r²SCAN gives TaNb2Cr2Mo (Cmmm) (remark: without LO-TO splitting) an ω_max(Γ) of 261 cm-1. r²SCAN gives TlGeSbCl6 (P312) (remark: without LO-TO splitting) an ω_max(Γ) of 244 cm-1. Measurements on Te (hexagonal (trigonal) tellurium, P3121) at ambient pressure find a highest zone-centre phonon of 141.1 cm⁻¹ (Raman). PET-OMAD-S (machine-learned potential) gives Te (R-3) (at 0.5 GPa) (remark: without LO-TO splitting) an ω_max(Γ) of 136 cm-1. r²SCAN predicts that Mg3Pt4Zn (I4/mmm, No. 139) (remark: without LO-TO splitting) has an ω_max(Γ) of 341 cm-1. HSE06 gives rock-salt yttrium nitride (Fm-3m, No. 225) (under uniaxial strain of -1.5% in the [001] direction) (remark: without LO-TO splitting) an ω_max(Γ) of 260 cm-1. r2SCAN+D3(BJ)-ATM gives Ca2AlTaO6 (R-3) (remark: without LO-TO splitting) an ω_max(Γ) of 876 cm-1. GGA-PBEsol predicts that La6InAgZn4 (I4/mmm, No. 139) (under uniaxial strain of +1.2% in the [001] direction) (remark: without LO-TO splitting) has an ω_max(Γ) of 137 cm-1. HSE06 gives L12-ordered Fe3Pt ((111) in-plane biaxial strain of +3%) (remark: doubtful: the cells may be in different spin or electronic states, so their differences needn't come from the stated change; without LO-TO splitting) an ω_max(Γ) of 284 cm-1. GGA-PBEsol gives Ga2AlBP4 (R3m) (on the lattice of Ga2AlBAs4) (remark: without LO-TO splitting) an ω_max(Γ) of 654 cm-1. r²SCAN gives Sn2Si3 (C2/m) (remark: without LO-TO splitting) an ω_max(Γ) of 480 cm-1. PET-OMAD-S (machine-learned potential) gives InGaAl2P4 (P-42m) (+0.8% uniaxial strain along [001]) (remark: without LO-TO splitting) an ω_max(Γ) of 414 cm-1. SG4 predicts that Ni3InSn2 (P6/mmm, No. 191) ((0001) in-plane biaxial strain of +3%) (remark: without LO-TO splitting) has an ω_max(Γ) of 254 cm-1. PET-MAD-S 1.6 (machine-learned potential) predicts that BaMgAg2Ga (Imm2, No. 44) (remark: doubtful: it relaxed to a cell whose proportions differ from the given one's by over 8%; without LO-TO splitting) has an ω_max(Γ) of 224 cm-1. HSE06 predicts that ZrTiNiSi3 (Amm2, No. 38) (remark: without LO-TO splitting) has an ω_max(Γ) of 413 cm-1. PET-MAD-S 1.6 (machine-learned potential) predicts that Mg2AuInSe4 (Cm, No. 8) (remark: without LO-TO splitting) has an ω_max(Γ) of 309 cm-1. PET-OMAD-S (machine-learned potential) predicts that Al5N4As (I-4m2) (remark: without LO-TO splitting) has an ω_max(Γ) of 727 cm-1.